Calculated properties

When C26H10N4 (space group No. 2) (at 6 GPa) is calculated with DFT-LDA (remark: doubtful: the cell isn't fully relaxed), the volume is 8 Å^3/atom. Experimentally, C26H10N4 (P-1) at ambient pressure has a volume of 12.45 Å³/atom (100 K, diffraction).